Task: estimate the r²SCAN+SOC result for ordered Mg3In0.5Al0.5 (P4/mmm, #123).
Answer: volume 21.4 Å³ per atom

Task: estimate the r²SCAN result for BeZn3S4 (P-43m) (+0.8% uniaxial strain along [001]).
Answer: volume 18.2 Å³ per atom

Task: estimate the Tersoff (force field) result for 15R-SiC (R3m) (-1.6% uniaxial strain along [11-20]).
Answer: volume 10.2 Å³ per atom
Measurements on unstrained SiC (P3m1) find a volume of 10.34 Å³/atom (diffraction).

Q: What does HSE03+SOC give for NbTa2CN2 (Pm, #6)?
A: The volume is 11.5 Å³ per atom.

Q: What does HSE12s+SOC give for Y4NO3 (Pm-3m)?
A: The volume is 13.7 Å³ per atom.

Task: estimate the GGA-PBEsol result for LiO (Immm, #71).
Answer: volume 8.5 Å³ per atom
Experiment gives LiO (P63/mmc) a volume of 8.47 Å³/atom (diffraction).

Q: What does r²SCAN give for AlAgRb2I6 (Fm-3m, #225)?
A: The volume is 38.9 Å³ per atom.

Task: estimate the r²SCAN result for PbZnCu2O4 (C2/m, #12).
Answer: volume 13.3 Å³ per atom